strontium gold antimonide SrAuSb [#194] by HSE -> volume 28.3 Å³ per atom; vs measured: volume = 27.40 Å³/atom (diffraction)
9R-BaRuO3 [#166] by r²SCAN -> volume 13.8 Å³ per atom; vs measured: volume = 13.78 Å³/atom (diffraction)
TiW3 [P4/mmm] by r²SCAN -> magnetic moment 0.00 μB per atom
Li9Pd2O4F5 [#71] by r2SCAN+rVV10 -> magnetic moment 0.00 μB per atom